First-principles data

Crystal  Space group  Case  Method  Remark  Highest optical phonon frequency at Γ [cm-1]  measured
HgGeSb<sub>2</sub>  R3m, No. 160  -  MACE-MPA-0 (machine-learned potential)  without LO-TO splitting  189  -
CoIrSi<sub>4</sub>  R-3m, No. 166  -  PET-OMat-S (machine-learned potential)  without LO-TO splitting  345  -
Pb4SSe3  P4/mmm  -4.5% uniaxial strain along [001]  DFT (PBEsol)  without LO-TO splitting  223  -
KErH2  P-3m1  -  MACE-MPA-0 (machine-learned potential)  without LO-TO splitting  1173  -
Al<sub>3</sub>PAs<sub>2</sub>  Imm2, No. 44  -  DFT (PBEsol)  without LO-TO splitting  417  -
Zr<sub>2</sub>SrBaO<sub>6</sub>  P4/mmm, No. 123  -  rigid-ion Morse (force field)  without LO-TO splitting  871  -
ZnMgO<sub>2</sub>  Pmc2<sub>1</sub>, No. 26  under uniaxial strain of +3% in the [100] direction, other dimensions fixed  PET-MAD-S 1.6 (machine-learned potential)  without LO-TO splitting  532  -
Fe<sub>2</sub>CeCaO<sub>6</sub>  R32, No. 155  -  CHGNet 0.3.0 (machine-learned potential)  without LO-TO splitting  624  -
Zn<sub>5</sub>STe<sub>4</sub>  I4/mmm, No. 139  -  PET-OMat-S (machine-learned potential)  without LO-TO splitting  284  -
SnCu<sub>2</sub>GeO<sub>6</sub>  R3, No. 146  -  MACE-MPA-0 (machine-learned potential)  without LO-TO splitting  537  -
perovskite KZnF3  Pm-3m  +2% uniaxial strain along [001]  DFT (PBEsol)  without LO-TO splitting  433  unstrained KZnF3 (Pm-3m): highest zone-centre phonon = 408.1 cm⁻¹ (single crystal, infrared reflectivity at room temperature)
cubic AlP  -  (001) biaxial strain, ε = +0.8%  PBEsol+D3(BJ)  without LO-TO splitting  444  unstrained AlP (F-43m): zone-centre TO phonon = 54.6 meV (300 K)
Al<sub>2</sub>Nb  I4/mmm, No. 139  under 6 GPa  PET-OMAD-S (machine-learned potential)  without LO-TO splitting  341  -
MoWS<sub>6</sub>  P4/mmm, No. 123  -  PET-MAD-S 1.6 (machine-learned potential)  without LO-TO splitting  465  -
FeSeS  Pmn2<sub>1</sub>, No. 31  -  PBE+rVV10L  without LO-TO splitting  393  -
TiS2  P-3m1  -  PBE+D3(BJ)  without LO-TO splitting  383  -
SrAu2  P6/mmm  -1% biaxial strain in the (0001) plane  PBE+D3(BJ)  without LO-TO splitting  137  -
Ba2YTaO6  Fm-3m  -1% uniaxial strain along [110]  DFT (PBE)  without LO-TO splitting  799  -
CrW<sub>2</sub>Ta<sub>2</sub>Ti  C2/m, No. 12  -  SevenNet-l3i5 (machine-learned potential)  without LO-TO splitting  314  -
CuPt-type GaInAs<sub>2</sub>  -  (0001) biaxial strain, ε = -1%  MACE-MPA-0 (machine-learned potential)  without LO-TO splitting  241  -
BiSbI6  R3  -  PET-MAD-S 1.6+D3(BJ) (machine-learned potential)  without LO-TO splitting  154  -
hexagonal BN  -  (0001) biaxial strain, ε = -1%  rev-vdW-DF2  without LO-TO splitting  1402  unstrained BN (hexagonal, AA' stacking, P63/mmc): highest zone-centre phonon = 1366 cm⁻¹ (Raman spectroscopy)
LuAgSSe  I41md  -  PET-MAD-S 1.6 (machine-learned potential)  without LO-TO splitting  265  -
CuPt-ordered GaInSb<sub>2</sub>  R3m, No. 160  (0001) biaxial strain, ε = +1.2%  PET-OMat-S (machine-learned potential)  without LO-TO splitting  190  -